Computed values

Sn3Si2 (space group R3m)
functional: DFT (PBEsol)
remark: without LO-TO splitting
highest zone-center phonon: 438 cm-1

Ti2PbCaO6 (space group P4mm, #99), at 5 GPa
functional: DFT (PBE)
remark: without LO-TO splitting
highest zone-center phonon: 823 cm-1

GeSc4Te7 (space group P-3m1, #164)
functional: DFT-LDA
remark: without LO-TO splitting
highest zone-center phonon: 256 cm-1

FeLaSi (space group P4/nmm, #129), -4.5% axial strain in the [001] direction
functional: r2SCAN meta-GGA
remark: without LO-TO splitting
highest zone-center phonon: 374 cm-1

L12 Pt3Zn (space group Pm-3m)
functional: DFT (PBE)
remark: without LO-TO splitting
highest zone-center phonon: 192 cm-1

Ge2Si (space group I-4m2), +2% biaxial strain in the (001) plane, other dimensions held
functional: r2SCAN meta-GGA
remark: without LO-TO splitting
highest zone-center phonon: 392 cm-1

AlMg (space group R-3m, #166), -1% axial strain in the [1-100] direction
functional: MEAM (force field)
remark: without LO-TO splitting
highest zone-center phonon: 293 cm-1

In3B3P4As2 (space group Cm, #8)
functional: PET-OMAD-S (machine-learned potential)
remark: without LO-TO splitting
highest zone-center phonon: 708 cm-1

LuKS2 (space group R-3m, #166)
functional: r2SCAN meta-GGA
remark: without LO-TO splitting
highest zone-center phonon: 286 cm-1
observed: highest zone-centre phonon 287 cm⁻¹ (single crystal, 300 K, Raman)

wurtzite InN (space group P63mc, #186), biaxial ε∥ = +0.5%, (11-20) plane
functional: DFT (PBEsol)
remark: without LO-TO splitting
highest zone-center phonon: 557 cm-1
observed: InN (F-43m): highest zone-centre phonon 457 cm⁻¹ (film, Raman scattering)

Br2Cl3F3 (space group Cm)
functional: PET-MAD-S 1.6+D3(BJ) (machine-learned potential)
remark: without LO-TO splitting
highest zone-center phonon: 547 cm-1

TiSiO4 (space group F-43m, #216)
functional: DFT (PBEsol)
remark: without LO-TO splitting
highest zone-center phonon: 1071 cm-1

ZrPtS4 (space group P2/m)
functional: PET-MAD-S 1.6+D3(BJ) (machine-learned potential)
remark: without LO-TO splitting
highest zone-center phonon: 338 cm-1

TaSnS4, sheet, on the lattice of TaSnSe4
functional: PET-MAD-S 1.6 (machine-learned potential)
remark: without LO-TO splitting
highest zone-center phonon: 345 cm-1

InS (space group C2/m, #12)
functional: r2SCAN+rVV10
remark: without LO-TO splitting
highest zone-center phonon: 302 cm-1
observed: InS (Pnnm): highest zone-centre phonon 317.6 cm⁻¹ (single crystal, 300 K, Raman scattering)

SnIn (space group P63/mmc, #194)
functional: PBE+D3(BJ)
remark: without LO-TO splitting
highest zone-center phonon: 123 cm-1